Simulation summary

GGA-PBEsol gives hexagonal AuBiS2 in P-6m2, hexagonal a density of 7.088 g/cc, a mean distance to the closest neighbouring atom of 2.411 angstrom, a lattice parameter a of 4.074 angstrom and a lattice constant c of 7.661 angstrom. rigid-ion Morse (force field) predicts that orthorhombic MgZnSiO4 in Imma, orthorhombic has a bulk elastic modulus of 189 GPa. HSE06@PBE predicts that GeSi3 in C2/m (at 1 GPa) has a calculated bandgap of 1.05 eV. r²SCAN predicts that cubic perovskite CsCdF3 in Pm-3m has a Voigt–Reuss–Hill shear modulus of 28.82 GPa, a polycrystalline Young's modulus (Hill) of 75.43 GPa, an elastic modulus C11 of 118.5 GPa, an elastic modulus C12 of 39.41 GPa and an elastic modulus C44 of 23.27 GPa. In experiments on it, the shear modulus is 28.04 GPa (perovskite (cubic), 298 K, Hill average from single-crystal constants, ultrasonic pulse), the C11 is 107.8 GPa (elastic wave velocities), the C12 is 40.5 GPa (elastic wave velocities) and the C44 is 25 GPa (elastic wave velocities). MS2 gives orthorhombic Pb2ZrRuO6 in Amm2, orthorhombic (remark: doubtful: it includes the strain energy of another functional's geometry) a ΔEf of -1.86 eV per atom. GFN1-xTB (tight binding) predicts that orthorhombic ordered Sn0.5Ge0.125Si0.375 in Pmm2, orthorhombic has an atomic volume of 27.4 Å³ per atom. GGA-PBE predicts that tetragonal TiCoCuSb in I4_1/amd, tetragonal has a lattice parameter a of 4.011 angstrom and a lattice constant c of 31.48 angstrom. GGA-PBE gives Zr2TiPtSi4 in Pm (+2% biaxial strain in the (001) plane) an atomic volume of 17.0 Å³ per atom. optB88-vdW predicts that trigonal Y3C2Br in P-3m1, trigonal has a lowest Γ-point phonon frequency excluding acoustic modes (imaginary reported as negative) of -52.39 1/cm. r²SCAN predicts that purple plague (AuAl2) (ε = +1% along [111], all other strain components zero) has a mean distance to the closest neighbouring atom of 2.609 angstrom, a minimum distance from Al to its nearest neighbors of 2.609 angstrom and a longest Al–X distance (X = first-shell neighbor) of 2.618 angstrom. r²SCAN gives Ta2Nb3MoC6 in P3m1 (-3% biaxial strain in the (11-20) plane, other dimensions held) a density of states within about 0.4 eV of the Fermi energy of 0.329 states/eV per atom. GGA-PBEsol gives tetragonal Ti2Mo2CN in I-4m2, tetragonal (at p = 3 GPa) an atomic volume of 12.2 Å³ per atom. vdW-DF-cx gives monoclinic ordered Sn0.5Si0.5O2 in P2, monoclinic a hole eff. mass (directional harmonic avg.) of 4.746 m_0. GGA-PBE gives monoclinic ordered Mg0.5Zn0.5WO4 in P2, monoclinic (biaxial ε∥ = +1%, (001) plane) a hole eff. mass (directional harmonic avg.) of 2.401 m_0, an elastic strain energy of 1.309 meV/atom and a direction-averaged in-plane stress σip (positive for tension) of 2.040 GPa. GGA-PBE gives orthorhombic PtIr2Al6 in Pmmm, orthorhombic (biaxial ε∥ = +1%, (001) plane) a density of states within about 0.2 eV of the Fermi energy of 0.409 states/eV per atom. DFT-LDA predicts that RuCuAl2 in Cmmm has a ΔEf of -0.25 eV per atom. GGA-PBE gives an isolated sheet of SbVS4 a density of states within about 0.2 eV of the Fermi energy of 0.465 states/eV per atom, a spin polarization near the Fermi level of 38.01 % and a maximum local spin moment of 0.435 μB. GGA-PBEsol predicts that rutile-type SiO2 (under uniaxial strain of +1.2% in the [110] direction) has an atomic volume of 7.9 Å³ per atom. As measured, unstrained SiO2 (P42/mnm) has a volume of 7.77 Å³/atom (diffraction). RPBE gives monoclinic ordered InGa0.5Al0.5O3 in Cm, monoclinic an average electron effective mass of 0.22 m_0. DFT-LDA gives a sheet of InS a hole eff. mass (directional harmonic avg.) of 0.537 m_0. r²SCAN predicts that HfTa3C4 in C2/m (-1% biaxial strain in the (100) plane) has an atomic volume of 11.3 Å³ per atom. DFT-LDA predicts that C15 LuAl2 (remark: doubtful: it includes the strain energy of another functional's geometry) has a ΔEf of -0.48 eV per atom. DFT-LDA gives tetragonal SrTiO3 in I4/mcm (-1% biaxial strain in the (001) plane) (remark: doubtful) a hole eff. mass (directional harmonic avg.) of 1.505 m_0. GGA-PBE gives trigonal ordered Cd2PbS1.5Se1.5 in P3m1, trigonal an average electron effective mass of 0.30 m_0. GGA-PBEsol predicts that HfVWC2 in R3m has a ΔEf of -0.48 eV per atom. GGA-PBEsol gives tetragonal NaLaRu2O6 in P4/mmm, tetragonal a density of states within about 0.2 eV of the Fermi energy of 0.726 states/eV per atom, a spin polarization near the Fermi level of 13.38 % and a maximum local spin moment of 0.317 μB. LAK gives trigonal Al6P5N in P31m, trigonal (biaxial ε∥ = -1.2%, (0001) plane) an elastic strain energy of 4.199 meV/atom and a direction-averaged in-plane stress σip (positive for tension) of -3.019 GPa. GGA-PBEsol predicts that trigonal BiCuCoSn in P3m1, trigonal (at the lattice parameters of AuCuCoSn) has a ρλ figure of merit for basal-plane transport of 8.412 10⁻¹⁶ Ω m² and a (ρλ)_c of 21.34 10⁻¹⁶ Ω m². r²SCAN gives monoclinic W2Mo2BP in P2_1, monoclinic (under uniaxial strain of +1.5% in the [100] direction) a longest W–X distance (X = first-shell neighbor) of 2.434 angstrom and a mean ε_trans of -0.456 %. GGA-PBEsol gives orthorhombic NbTiSi4 in Amm2, orthorhombic an atomic volume of 14.3 Å³ per atom. GGA-PBE predicts that rhombohedral Hf4ZrCN4 in R3m, rhombohedral (under uniaxial strain of -1.2% in the [1-100] direction) has a lattice parameter a of 3.209 angstrom, a lattice constant c of 39.68 angstrom, a density of 12.20 g/cc, a mean distance to the closest neighbouring atom of 2.255 angstrom, a minimum distance from Zr to its nearest neighbors of 2.293 angstrom and a longest Zr–X distance (X = first-shell neighbor) of 2.358 angstrom. GGA-PBE predicts that orthorhombic Co3Ni3Cd2N2 in Pmmm, orthorhombic (ε = +4.5% along [100], all other strain components zero) has a net magnetic moment μ of 0.40 μB per atom.